Simulation summary

We ran SevenNet-0 (machine-learned potential) on rubidium (Rb) (space group Im-3m, No. 229) (under 3 GPa pressure) and found that its cell volume per atom is 58.4 Å3/atom. Experimentally, Rb (Im-3m) at ambient pressure has a volume of 87.10 Å³/atom (5 K, diffraction).
We ran DFT-PBE on ordered Ga0.5Al0.5N (space group P3m1, No. 156) (constrained to the InAlN2 lattice) and found that its electron band mass is 0.16 m0.
When Mo3Ag (space group Pm-3m, No. 221) is calculated with DFT-PBEsol, the cell volume per atom is 15.4 Å3/atom.
When TiNb (space group Pm-3m, No. 221) is calculated with PBEsol+SOC, the calculated Eg is 0.00 eV.
We ran DFT-PBE on anti-rutile dititanium nitride (ε_biax = +2.4% in the (001) plane) and found that its cell volume per atom is 12.9 Å3/atom. When unstrained Ti2N (P42/mnm) is measured, the volume is 12.37 Å³/atom (diffraction).
We ran PET-OMat-S (machine-learned potential) on gamma-titanium aluminide (-1% uniaxial deformation along [110]) and found that its strain energy per atom is 0.434 meV/atom and its applied uniaxial stress (σ > 0 for tension) is -0.875 GPa.
When TaReMoP3 (space group P-6) is calculated with DFT-r2SCAN (remark: doubtful), the e-ph coupling constant is 0.336.
We ran DFT-PBEsol on LaNi2Si2 (space group I4/mmm) and found that its single-crystal elastic constant C33 is 183.9 GPa, its single-crystal elastic constant C44 is 71.29 GPa, its Poisson's ratio νH in the Hill approximation is 0.295, its aggregate compressional wave velocity VP is 5.748 km/s, its transverse sound velocity vt of the polycrystalline aggregate is 3.101 km/s and its elastic Debye temperature θD is 410.0 K.
We ran DFT-PBEsol on L12 PdCu3 (space group Pm-3m) (remark: without LO-TO splitting) and found that its highest phonon wavenumber at q = 0 (without LO–TO splitting) is 250 cm-1.
When SrGa4 (space group I4/mmm) is calculated with DFT-r2SCAN, the a is 4.422 Å, the unit-cell edge length c is 10.70 Å, the theoretical density is 5.819 g/cc and the nearest-neighbor distance averaged over all atoms is 2.731 Å. Experimentally, it has a = 4.447, c = 10.73 Å (120 K, diffraction).
We ran GW (G0W0 from PBE) on B2 potassium chloride and found that its calculated min. direct gap is 8.149 eV. Experiment gives KCl (NaCl structure, Fm-3m) a band gap of 8.5 eV (approximate value).
We ran DFT-PBE on NbGa3 (space group I4/mmm, No. 139) (ε_biax = +1.5% in the (001) plane, all other strains zero) and found that its N(E) within ~0.2 eV of EF is 0.173 states/eV per atom, its mean Fermi velocity ⟨vF⟩ is 3.240 10⁵ m/s, its strain energy per atom is 7.243 meV/atom and its mean in-plane stress (negative in compression) is 4.495 GPa.